Simulation summary

Q: What does HSE06 give for the (11-20) surface of ScCuIn (P63/mmc) (6.7 Å film)?
A: The calculated energy gap is 0.00 eV.

Q: What does HSE06 give for CaPtAl4 (Cmcm)?
A: The calculated energy gap is 0.00 eV.

Task: estimate the r2SCAN result for the B19 WIr (0 0 1) surface (9.6 Å film).
Answer: calculated energy gap 0.00 eV

Task: estimate the r2SCAN result for chalcopyrite silver indium sulfide.
Answer: calculated energy gap 0.81 eV
Experiment gives AgInS2 (I-42d) a band gap of 1.86 eV (300 K, polarized electroreflectance).

Q: What does HSE06 give for the (110) surface of Zr2InAl (Pmmm) (7.5 Å film)?
A: The calculated energy gap is 0.00 eV.

Q: What does PBEsol give for Ba6NiCu (P-31c, No. 163)?
A: The calculated energy gap is 0.00 eV.

Task: estimate the r2SCAN result for the (0001) surface of CsMo3S3 (P63/m) (4.4 Å film).
Answer: calculated energy gap 0.33 eV

Task: estimate the PBEsol result for the (110) surface of La2PtAs (Cmcm) (8.1 Å film).
Answer: calculated energy gap 0.00 eV

Task: estimate the HISS+SOC result for In6Ga2PtO8 (Fm-3m, No. 225).
Answer: calculated energy gap 2.02 eV

Task: estimate the LDA result for Sb4Se4TeS (C2/m, No. 12) (remark: doubtful: the k-points may have missed a band edge, or a crossing of bands).
Answer: calculated energy gap 0.39 eV

Q: What does r2SCAN give for the (110) surface of La4Ag3Cu (P4/mmm) (10.5 Å film)?
A: The calculated energy gap is 0.00 eV.

Task: estimate the HSE06 result for the Sr2PdZn (11-20) surface (R3m, No. 160) (8.8 Å film).
Answer: calculated energy gap 0.00 eV

Q: What does HSE06 give for Sc6As2S (C2/m, No. 12)?
A: The calculated energy gap is 0.00 eV.

Task: estimate the PBEsol result for the Nb2WMo (1 1 0) surface (F-43m, No. 216) (4.5 Å film).
Answer: calculated energy gap 0.00 eV

Q: What does HSE06 give for BeCu3S4 (P-43m)?
A: The calculated energy gap is 0.00 eV.

Task: estimate the HSE06 result for PbCd2Se3 (C2/c).
Answer: calculated energy gap 0.47 eV

Q: What does SG4 give for Cd2Ga8Sb8TeS (Pm, No. 6) (remark: doubtful: the gap is so narrow that the bands may be crossed or inverted)?
A: The calculated energy gap is 0.08 eV.

Q: What does sX-LDA give for RaCd2P2 (I4/mmm)?
A: The calculated energy gap is 0.52 eV.

Task: estimate the HSE03 result for the TlIn4I5 (1 0 0) surface (Immm, No. 71) (9.6 Å film).
Answer: calculated energy gap 2.53 eV

Q: What does DD-RSH-CAM give for Zn12Sb5As3O24 (P1, No. 1)?
A: The calculated energy gap is 5.75 eV.

Task: estimate the HSE06 result for a thin film exposing the (100) face of TaVMo (about 8 Å thick (on the ordered crystal's own axes)).
Answer: calculated energy gap 0.00 eV

Task: estimate the HSE06 result for the Ga5P3As2 (1 0 0) surface (Imm2, No. 44) (7.8 Å film).
Answer: calculated energy gap 1.84 eV
As measured, bulk GaAs0.4P0.6 (alloy, F-43m) has a band gap of 2.1 eV (300 K).

Task: estimate the HSE06 result for Zr2TaNb2Fe (C2/m, No. 12).
Answer: calculated energy gap 0.00 eV

Task: estimate the AM05 result for AuCrTe2 (R-3m, No. 166).
Answer: calculated energy gap 0.00 eV